Simulation summary

Q: What does LAK give for Cu2AuIn in P4/mmm?
A: The atomic volume is 16.4 Å3/atom.

Q: What does PBEsol give for ZnRh3 in Pm-3m?
A: The atomic volume is 13.4 Å3/atom.

Task: estimate the rMS-RPBEl result for Al4Ni3Pt in Im-3m.
Answer: atomic volume 12.7 Å3/atom

Q: What does LAK give for SnCuNi2 in P63/mmc?
A: The atomic volume is 14.6 Å3/atom.
When SnCuNi2 (Fm-3m) is measured, the volume is 13.05 Å³/atom (diffraction).

Task: estimate the r2SCAN+D4 result for InB4P3As2 in Imm2.
Answer: atomic volume 14.6 Å3/atom

Task: estimate the HSE06 result for Al5Cu in P-62m.
Answer: atomic volume 15.6 Å3/atom

Q: What does rSCAN give for PdRh5 in P4/mmm?
A: The atomic volume is 13.9 Å3/atom.

Task: estimate the SCAN+rVV10 result for GaNi6Ta in P-6m2.
Answer: atomic volume 11.3 Å3/atom

Task: estimate the rVV10 result for AsSe2S3F in P1.
Answer: atomic volume 24.1 Å3/atom

Q: What does PBEsol give for HfKCsF6 in P312?
A: The atomic volume is 22.9 Å3/atom.

Q: What does r2SCAN+D4 give for Ba2SeH2 in P-3m1 (P = 8 GPa)?
A: The atomic volume is 22.8 Å3/atom.

Task: estimate the SCAN result for C40 WSi2.
Answer: atomic volume 13.2 Å3/atom
Measurements on WSi2 (I4/mmm) find a volume of 13.48 Å³/atom (diffraction).

Task: estimate the r2SCAN+SOC result for Na2SrPbI6 in R3.
Answer: atomic volume 42.1 Å3/atom

Q: What does OFR2 give for Mg2ZrAu4Ge in P4/mmm?
A: The atomic volume is 18.0 Å3/atom.

Task: estimate the LDA result for L21 SnPd2Mn.
Answer: atomic volume 15.4 Å3/atom
In the lab, SnPd2Mn (Fm-3m) shows a volume of 16.25 Å³/atom (diffraction).

Q: What does PBEsol give for Rh8CuAu in P4/m?
A: The atomic volume is 13.7 Å3/atom.